Computed values

gadolinium disilicate (C2/m, monoclinic), under 10 GPa; DD-r²SCANH; calculated electronic band gap 7.66 eV
ZrSSe (P21/m); evGW0@r²SCAN; calculated electronic band gap 1.51 eV; vs experimental value: ZrSSe (alloy, P-3m1): band gap 1.32 eV (optical absorption)
TiNbCN (I-4m2, tetragonal); WC; calculated electronic band gap 0.00 eV
NaAgSe (F-43m); sX-LDA; calculated electronic band gap 0.99 eV